Simulation summary

| formula | symmetry | system | experimental value | method | remark | result |
|---|---|---|---|---|---|---|
| Lu2AuO2 | I4/mmm | - | - | HSE06 | - | calculated band-gap energy 0.00 eV |
| BaAl2SiSe6 | P1, #1 | - | - | r2SCAN | - | direction-averaged optical dielectric constant 5.450; direction-averaged n(0) 2.335 |
| ordered In0.25Al0.75P0.25As0.75 | Pmm2, #25 | under uniaxial strain of -1% in the [010] direction | - | GFN1-xTB (tight binding) | - | strain-induced change in total energy 0.423 meV per atom; stress along the uniaxial loading direction (positive for tension) -0.606 GPa |
| YRhNi2 | C2/m, #12 | - | - | HSE06 | doubtful: it relaxed to a cell whose proportions differ from the given one's by over 8% | atomic volume 15.5 Å3/atom |
| ordered BeHg0.5Zn0.5Te2 | P3m1, #156 | - | - | PBEsol+U | - | θ_D from elastic constants 219.7 K |
| TaRu5Si4 | P4/mmm | - | - | SevenNet-0 (machine-learned potential) | - | formation energy per atom -0.60 eV/atom |
| Pb2HgSn3Se6 | C2/m, #12 | - | - | HSE06 | - | calculated band-gap energy 0.56 eV |
| AgGaSSe | I212121 | - | AgGaSSe (alloy, I-42d): band gap = 2.33 eV (nanostructure, UV-vis absorption edge extrapolation) | CAM-B3LYP | - | calculated smallest direct gap 4.429 eV |
| Ni3Co2Cu | P-3m1, #164 | - | - | PET-OMat-S (machine-learned potential) | without LO-TO splitting | highest-frequency Γ mode without LO–TO splitting 261 cm⁻¹ |
| Nb3CrC4 | Pm-3m, #221 | +2% (001) biaxial strain | - | PET-OMat-S (machine-learned potential) | - | atomic volume 11.3 Å3/atom |
| Sr2AlAsO6 | Fm-3m | - | - | MACE-MPA-0 (machine-learned potential) | - | formation energy per atom -2.58 eV/atom |
| Cs3H2F | P-3m1, #164 | - | - | PET-MAD-S 1.6 (machine-learned potential) | - | atomic volume 30.1 Å3/atom |
| Tl3VSe2S2 | Fmm2, #42 | - | - | LDA | - | mixing energy relative to Tl3VS4 and Tl3VSe4 in the I-43m structure -2.211 meV per atom |
| hexagonal-diamond germanium | - | [0001]–[11-20] shear strain: +1.5% | unstrained Ge (4-layer polytype, P63/mmc): highest zone-centre phonon = 299 cm⁻¹ (powder, Raman) | GFN1-xTB (tight binding) | without LO-TO splitting | highest-frequency Γ mode without LO–TO splitting 232 cm⁻¹ |
| HfZrMn4 | F-43m | +1% uniaxial strain along [110] | - | PBEsol | - | atomic volume 13.8 Å3/atom |
| Sr2CrNbO6 | C2/m, #12 | P = 6 GPa | - | r2SCAN | not the ground state | atomic volume 11.9 Å3/atom |
| HfZr2SiO8 | I-42m | at 10 GPa | - | PBEsol | without LO-TO splitting | highest-frequency Γ mode without LO–TO splitting 862 cm⁻¹ |
| Ta2NbRu2Cu | P4mm, #99 | - | - | PET-OMat-S (machine-learned potential) | doubtful: it relaxed to a cell whose proportions differ from the given one's by over 8% | lowest zone-centre optic mode frequency (negative when imaginary) 77.62 cm⁻¹ |
| CsNO3 | Pmmn | +2% biaxial strain in the (100) plane, other dimensions held | unstrained CsNO3 (hexagonal, P31): refractive index = 1.55 | r2SCAN | - | lowest zone-centre optic mode frequency (negative when imaginary) 42.35 cm⁻¹; direction-averaged optical dielectric constant 2.344; direction-averaged n(0) 1.531 |
| LaRh2Si2P | I4/mmm | - | - | HSE06 | - | elastic modulus C33 170.4 GPa; elastic modulus C44 7.26 GPa; Voigt-Reuss-Hill Poisson ratio ν_VRH 0.377 |
| Sr2MnSnO6 | I4/m, #87 | -2.4% (001) biaxial strain | - | WC | - | maximum atom-resolved spin moment 2.618 Bohr magnetons |
| ordered Zr0.5Ti0.5PdSi2 | P4mm, #99 | - | - | HSE03 | - | atomic volume 15.4 Å3/atom |
| SrMgIrGa | R3m, #160 | with the lattice vectors of SrMgNiGa | - | HSE06 | doubtful | average v_F 5.209 10⁵ m/s |
| SrCl4 | P-1, #2 | - | - | PBEsol | - | arithmetic mean of the Voigt and Reuss shear moduli 3.96 GPa; isotropic Young's modulus in the Voigt–Reuss–Hill (VRH) scheme 10.38 GPa; Voigt-Reuss-Hill Poisson ratio ν_VRH 0.310; polycrystalline longitudinal sound velocity 2.341 km s⁻¹; isotropic aggregate V_S 1.228 km s⁻¹ |
| RbPtO6I | P312, #149 | -1.6% (11-20) biaxial strain | - | PBEsol | - | atomic volume 16.2 Å3/atom |
| MgSm3Y2 | P4/mmm, #123 | - | - | SevenNet-l3i5 (machine-learned potential) | - | atomic volume 31.5 Å3/atom |
| LaRhSiN | P4/nmm, #129 | - | - | PET-OMat-S (machine-learned potential) | - | atomic volume 16.6 Å3/atom |
| MgRuGa | Pmmm | +0.8% biaxial strain in the (100) plane | - | r2SCAN | - | longest Ru–X distance (X = first-shell neighbor) 2.930 Å; out-of-plane strain normal to (100) -0.676 % |
| Mg2Zn2STe3 | Pmm2 | +1% uniaxial strain along [100] | - | r2SCAN | - | static ε_r 9.3 |
| SeS3 | P1, #1 | - | - | MACE-MPA-0+D3(BJ) (machine-learned potential) | - | maximum phonon frequency at Γ (simulation cell) 413.3 cm⁻¹ |
| Hf3NbC2N2 | P-6m2, #187 | with the lattice vectors of Hf3ZrC2N2 | - | HSE06 | - | calculated band-gap energy 0.00 eV |
| RbScSe2 | P-3m1 | - | - | PBEsol | - | formation energy per atom -1.58 eV/atom |